| compound | symmetry | case | measured | functional | remark | result |
|---|---|---|---|---|---|---|
| V3Fe2 | P4/mmm | - | - | SevenNet-0 (machine-learned potential) | without LO-TO splitting | top zone-centre optical mode 260 cm^-1 |
| trigonal InGaSe2 | P3m1 | two-dimensional structure, layer number N = 1 | - | vdW-DF-cx | doubtful | ionization energy 5.92 eV |
| tetragonal Ta2AuAl (110) surface | P4/mmm | 6.0 Å thick film | - | DFT (PBEsol) | - | surface energy γ 2.37 J/m2 |
| ZrSnS2Se2 | - | two-dimensional structure, biaxial strain ε_∥ = -0.5% | - | DFT (r2SCAN) | doubtful | E_vac − E_F 6.23 eV |
| Ti5GaSb2 | I4/mcm | - | - | hybrid DFT (HSE06) | - | calculated energy gap 0.00 eV |
| rhombohedral manganese hexafluorotitanate | R-3 | neutral native Ti interstitial, periodic cell with 32 atoms | - | DFT (r2SCAN) | - | largest host-atom relaxation distance 0.230 Å |
| β-Sr2SiO4 | P21/c | H substituting for O (site 3 of 4), 1 in 16 | - | SevenNet-l3i5 (machine-learned potential) | - | substitution energy E_sub 5.54 eV |
| B2 NiMn | Pm-3m | W substituting for Mn, 12.5% W | - | r2SCAN+SOC | - | DOS near E_F (about ±0.4 eV) 0.687 states/eV per atom; net spin magnetisation per cell 34.03 μB; largest local magnetic moment (spin contribution) 3.895 μB; largest magnitude of the atomic orbital moment μ_L 0.103 μB |
| Au2O3 | Fdd2 | - | volume 12.95 Å³/atom (diffraction) | DFT (r2SCAN) | - | atomic volume 13.3 Å³/atom |
| tetragonal LaScP (100) surface | I4/mmm | 4.2 Å thick film | - | DFT (r2SCAN) | - | E_vac − E_F 2.86 eV |
| rhombohedral Co5Pd2Ni | R3m | Al dopant on a Co site (site 2 of 5), 5% Al substitution | - | DFT (PBEsol) | - | lattice parameter a 2.567 Å; length of lattice vector c 49.30 Å; ⟨d⟩ from the doped site to its 12 NNs 2.566 Å; relative variation of the volume per atom 0.668 % |
| tetragonal Mg2In9Ga | P4/mmm | - | - | PET-OMAD-S (machine-learned potential) | - | elastic stiffness constant C44 11.38 GPa; ν_VRH 0.411 |
| Ba6CaMg | I4/mmm | - | - | DFT (PBEsol) | - | DOS near E_F (about ±0.2 eV) 1.542 states/eV per atom; VRH shear modulus G 5.57 GPa; modulus of elasticity (Hill average) 14.00 GPa; elastic stiffness constant C11 21.38 GPa; elastic stiffness constant C12 1.37 GPa; elastic stiffness constant C13 8.79 GPa |
| orthorhombic manganese selenate | Cmcm | - | MnSeO4 (Pnma): volume 13.39 Å³/atom (diffraction) | SevenNet-l3i5 (machine-learned potential) | - | atomic volume 13.9 Å³/atom |
| 2H-YCuO2 | P6_3/mmc | vanadium dopant on a Cu site, substituted fraction x = 1/8 | - | DFT (PBEsol) | - | substitution energy E_sub 0.68 eV |
| tetragonal Ni4CuAl5 | P4/mmm | - | - | DFT (r2SCAN) | - | lattice parameter a 2.892 Å; length of lattice vector c 14.28 Å; theoretical density 6.023 g/cm3; average nearest-neighbor distance 2.482 Å; minimum atomic pair distance r_min 2.466 Å |
| orthorhombic Ni7Li3Cu2 | Pmm2 | - | - | hybrid DFT (HSE06) | - | magnetic moment per atom 0.39 μ_B/atom |
| monoclinic LaSc3Lu4S12 | Pm | - | - | DFT (r2SCAN) | - | theoretical density 5.082 g/cm3; average nearest-neighbor distance 2.606 Å; lattice parameter a 6.457 Å; unit-cell edge length b 9.830 Å; length of lattice vector c 6.994 Å; β (conventional cell) 90.23 degrees |
| orthorhombic La3PAs2 (100) surface | Immm | 8.6 Å thick film | - | hybrid DFT (HSE06) | doubtful: this k-mesh is coarse for a metal | ionization energy 3.73 eV |
| triclinic InGa6Sb7 | P1 | neutral Sb-site vacancy (site 1 of 7), periodic cell with 28 atoms | - | PBEsol+D3(BJ) | - | calculated ε(lowest unoccupied) − ε(highest occupied) 0.000 eV |
| rhombohedral RuCuZn2 (10-10) surface | R-3m | 7.7 Å thick film | - | r2SCAN+D3(BJ) | doubtful: it includes the strain energy of another functional's geometry | surface energy γ 2.03 J/m2 |
| orthorhombic Na2AuCoO4 (010) surface | Amm2 | 3.6 Å thick film | - | DFT (PBEsol) | not the ground state | magnetic moment per atom 0.25 μ_B/atom |
| rhombohedral Zn3CdSTe3 | R3m | - | - | PET-OMat-S (machine-learned potential) | - | atomic volume 28.6 Å³/atom |
| orthorhombic Ba2PdSn3 | Fmmm | neutral Pd-site vacancy, periodic cell with 24 atoms | - | DFT (r2SCAN) | - | mean outward displacement of first-shell atoms from the defect site -0.007 Å; largest host-atom relaxation distance 0.041 Å |